DFT results

Within PBE+D3(BJ), ReWS$_3$Se (P3m1, no. 156) is found to have a volume of 17.6 Å³ per atom.
Within r2SCAN+rVV10, GeBiSb3Te7 (P3m1) (-1.5% biaxial strain in the (0001) plane) is found to have a volume of 31.8 Å³ per atom.
Within MACE-MPA-0 (machine-learned potential), HfSn$_2$Mg$_2$O$_8$ (C2/m, no. 12) is found to have a volume of 13.0 Å³ per atom.
CuPt-type AlInP$_2$ was studied in GFN1-xTB (tight binding), where its volume equals 23.8 Å³ per atom.
HfZrS4 (I-4m2) was studied in GGA-PBEsol, where its volume equals 22.8 Å³ per atom.
In2SeS (R3m) was studied in PBE+D3(BJ), where its volume equals 27.4 Å³ per atom.
Within DFT-LDA, CuAu-type GaInAs$_2$ (at 1.5 GPa) is found to have a volume of 24.3 Å³ per atom.
Within PET-OMAD-S (machine-learned potential), GaTi$_2$SeS$_2$ (C2, no. 5) (+2.4% uniaxial strain along [010]) is found to have a volume of 16.3 Å³ per atom.
cubic strontium stannate (at 2.5 GPa) was studied in MACE-MPA-0 (machine-learned potential), where its volume equals 13.6 Å³ per atom. Experiment gives SrSnO3 (Pnma) at ambient pressure a volume of 13.07 Å³/atom (diffraction).
Ag$_4$V$_2$O$_7$ (silver pyrovanadate) (P-3m1, no. 164) was studied in GGA-PBE, where its volume equals 17.3 Å³ per atom.
ScAlO$_3$ (scandium aluminate) (R3m, no. 160) was studied in GGA-PBE, where its volume equals 10.6 Å³ per atom. As measured, ScAlO3 (Pnma) has a volume of 9.30 Å³/atom (283 K, diffraction).
ordered HgS<sub>0.25</sub>Se<sub>0.25</sub>Te<sub>0.5</sub> (P3m1) was studied in Stillinger-Weber (force field), where its volume equals 29.9 Å³ per atom.
B$_3$AlP$_2$As$_2$ (Cm, no. 8) was studied in PET-OMat-S (machine-learned potential), where its volume equals 14.9 Å³ per atom.
Within BLYP, AgLi$_2$Cl$_3$ (C2/m, no. 12) is found to have a volume of 20.1 Å³ per atom.
Within GGA-PBE, ScAu2FeO4 (C2/m) is found to have a volume of 13.5 Å³ per atom.
Within GGA-PBEsol, LiNa$_3$I$_4$ (P-43m, no. 215) is found to have a volume of 40.6 Å³ per atom.
ZnHgF$_4$ (Cmmm, no. 65) was studied in DFT-LDA, where its volume equals 13.5 Å³ per atom.
Within GGA-PBEsol, AlB$_2$ (aluminum diboride) (P6/mmm, no. 191) is found to have a volume of 8.5 Å³ per atom.
Within GGA-PBE, Na6Cl5Br (Cmmm) (-0.5% biaxial strain in the (010) plane) is found to have a volume of 23.5 Å³ per atom.
Within SevenNet-l3i5 (machine-learned potential), In2PN (P-4m2) is found to have a volume of 20.4 Å³ per atom.
Ni3Fe (I4/mmm) (+1.2% biaxial strain in the (001) plane) was studied in GGA-PBEsol, where its volume equals 10.7 Å³ per atom. Experimentally, unstrained Ni3Fe (Pm-3m) has a volume of 11.14 Å³/atom (diffraction).
Within PET-OMat-S (machine-learned potential), Pd2Ge (Pnma) is found to have a volume of 15.5 Å³ per atom.
Within r²SCAN, Sn4GeSi7 (Cm) (-2% uniaxial strain along [010]) is found to have a volume of 24.6 Å³ per atom.
Within SevenNet-l3i5 (machine-learned potential), Zr2N2O (P21/m) (started as P21/m) is found to have a volume of 13.1 Å³ per atom.
ZnYPO (R-3m, no. 166) (-1.6% biaxial strain in the (10-10) plane) was studied in GGA-PBEsol, where its volume equals 15.7 Å³ per atom.
Within GGA-PBE, SnMgSTe (P4/mmm, no. 123) (at 4 GPa) is found to have a volume of 24.5 Å³ per atom.
SnHfO$_2$S$_2$ (Cmmm, no. 65) (at 16 GPa) was studied in SevenNet-l3i5 (machine-learned potential), where its volume equals 15.2 Å³ per atom.
SrZrO$_3$ (strontium zirconium oxide) (Imma, no. 74) was studied in GGA-PBEsol, where its volume equals 13.7 Å³ per atom. When SrZrO3 (Pnma) is measured, the volume is 13.79 Å³/atom (diffraction).
SiGe (R3m, no. 160) (+2.4% biaxial strain in the (0001) plane) was studied in GGA-PBE, where its volume equals 23.0 Å³ per atom.
tetragonal molybdenum monoboride (+2% biaxial strain in the (100) plane) was studied in GGA-PBEsol, where its volume equals 10.5 Å³ per atom. When unstrained MoB (I41/amd) is measured, the volume is 10.23 Å³/atom (diffraction).
Within PET-OMAD-S (machine-learned potential), TaSi$_3$C$_3$Sn (P3m1, no. 156) is found to have a volume of 13.7 Å³ per atom.
CrHfBa$_2$O$_6$ (P4/mmm, no. 123) was studied in SevenNet-l3i5 (machine-learned potential), where its volume equals 13.9 Å³ per atom.